Computed values

Sc2InAlN4 (R-3m), +1.5% biaxial strain in the (0001) plane / DFT (LDA) / calculated minimum direct band gap: 2.072 eV
Ru2CuAl3 (P3m1), in the unit cell of Ag2CuAl3 / DFT (LDA) / DOS within ~0.2 eV of EF: 0.641 states/eV per atom
RhPtAl2 (P4/mmm) / DFT-HSE06 (remark: without LO-TO splitting) / ω_max(Γ): 329 1/cm
ZrSnO4 (I-4m2) / DFT-r2SCAN (remark: without LO-TO splitting) / ω_max(Γ): 713 1/cm
MnSn2 (I4/mcm) / DFT-PBEsol / cell volume per atom: 18.7 Å^3/atom [lab value: volume = 20.13 Å³/atom (diffraction)]
Mo3WO12 (P1), under biaxial strain of +3% in the (001) plane, other dimensions fixed / DFT-r2SCAN (remark: doubtful: two programs disagree under PBEsol) / minimum first-shell distance around W: 1.756 Å / maximum first-shell W–neighbour separation r_max: 2.204 Å
Pb4CdSe5 (R-3m) / DFT-PBEsol / unit-cell parameter a: 4.251 Å / lattice constant c: 51.91 Å / ρ: 8.192 g/cc / average nearest-neighbor distance ⟨dNN⟩: 2.983 Å
RbKZn2P2 (P-3m1) / DFT-HSE06 / cell volume per atom: 25.6 Å^3/atom
Sn2Ge4SiC (Fmm2), +2.4% uniaxial strain along [001], other dimensions held / GFN1-xTB (tight binding) (remark: without LO-TO splitting) / ω_max(Γ): 488 1/cm
CsKTe (P4_2/mmc) / DFT-PBEsol / ΔHf: -0.98 eV/atom
Zn2LaAs2 (P-3m1) / DFT-PBEsol / basal-plane ρλ: 13.73 10⁻¹⁶ Ω m² / ρ0 × λ (∥ c): 98.50 10⁻¹⁶ Ω m² / Poisson's ratio (Voigt–Reuss–Hill average): 0.325 / longitudinal acoustic velocity (polycrystalline average): 4.233 km s⁻¹ / polycrystalline transverse sound velocity: 2.155 km s⁻¹ / elastic-constant Debye temperature TD: 259.2 K
Ba2SrCaBi2Br2 (R3m) / DFT-r2SCAN / cell volume per atom: 41.2 Å^3/atom
Cs4CuAg3Po4 (I-42m) / PBEsol0 (remark: doubtful: it includes the strain energy of another functional's geometry) / mixing energy relative to CsAgPo and CsCuPo in the P4/nmm structure: 4.936 meV per atom
Mg4Co3PtSb4 (P-43m) / r2SCAN+rVV10 (remark: doubtful: it includes the strain energy of another functional's geometry) / ΔHf: -0.29 eV/atom
MgBiO3 (R3) / DFT (LDA) (remark: doubtful: it includes the strain energy of another functional's geometry) / ΔHf: -2.00 eV/atom
TeS2 (R-3m), under biaxial strain of -3% in the (0001) plane, other dimensions fixed / r2SCAN+D3(BJ) / lowest q = 0 optical phonon frequency ν_opt (minus sign if imaginary): 76.85 1/cm